PET-OMat-S (machine-learned potential) run on ThPb [R-3m] finished: formation energy = -0.16 eV/atom
PBEsol run on Ca₂Pt₂Zn [Immm] finished: K0 = 89 GPa
PBEsol run on Mn₃Sn [Pm3̄n], at the lattice parameters of V₃Sn finished: spin polarization ratio near the Fermi energy = 2.28 %, largest local spin magnetic moment μ_spin = 2.360 Bohr magnetons [observed: unstrained Mn3Sn (P63/mmc): ordered moment = 3 μB (for Mn, by neutron diffraction)]
r2SCAN run on PdPt₃Se₈ [R3̄], +1.6% (0001) biaxial strain finished: lattice constant a = 8.924 Å, cell length c = 10.47 Å, density ρ = 9.130 g cm⁻³, mean nearest-neighbour (NN) spacing = 2.549 Å, minimum first-shell distance around Se = 2.532 Å, maximum distance from Se to its first-shell neighbors = 2.836 Å
LDA run on AgZn5 [P-62m] finished: elastic stiffness c44 = 82.67 GPa, VRH Poisson's ratio = 0.264, polycrystalline longitudinal sound velocity = 5.189 km s⁻¹, polycrystalline transverse sound velocity = 2.937 km s⁻¹, θD from elastic constants = 410.0 K
HSE12s run on La₄Pt₃Au [Pmm2] finished: calculated band gap Eg = 0.00 eV
MACE-MPA-0 (machine-learned potential) run on Mn₅Fe₃ [Cmmm] finished: K0 = 156 GPa
SevenNet-0 (machine-learned potential) run on ordered Rb₀.₂₅Na₀.₇₅GaH [Pm] finished: Hill-averaged shear modulus GH = 6.22 GPa, modulus of elasticity (Hill average) = 16.22 GPa, VRH Poisson's ratio = 0.304, polycrystalline longitudinal sound velocity = 2.755 km s⁻¹, polycrystalline transverse sound velocity = 1.463 km s⁻¹, θD from elastic constants = 176.9 K
MACE-MPA-0+D3(BJ) (machine-learned potential) run on C₄H₈I₄Sn [P4̄2₁c], +1.5% biaxial (110) strain at constant perpendicular cell length (remark: doubtful: it relaxed to a cell whose proportions differ from the given one's by over 8%) finished: strain-induced change in total energy = 0.851 meV/atom, average in-plane stress (σxx + σyy)/2 (tensile > 0) = 0.465 GPa
LDA run on Ag₃TlGa₂S₆ [I4̄] (remark: doubtful: it includes the strain energy of another functional's geometry) finished: formation energy = -0.47 eV/atom
HSE06 run on HgGa4As4S [R3m], +2.4% biaxial strain in the (10-10) plane finished: calculated Eg (direct) = 0.723 eV, strain-induced change in total energy = 11.77 meV/atom, average in-plane stress (σxx + σyy)/2 (tensile > 0) = 3.365 GPa
LAK run on Sn₂In₂Te₅ [P3̄m1] (remark: doubtful: it includes the strain energy of another functional's geometry) finished: formation energy = -0.22 eV/atom